Computed values

Measurements on Fe2GeO4 (Fd-3m) find a volume of 10.63 Å³/atom (diffraction). SevenNet-l3i5 (machine-learned potential) gives Fe2GeO4 (iron orthogermanate) (Fd-3m) a volume of 11.1 Å³ per atom. MACE-MPA-0 (machine-learned potential) gives TiTaNbC3 (I4mm) a lowest optical phonon at the zone centre (negative if imaginary) of 144.5 cm⁻¹.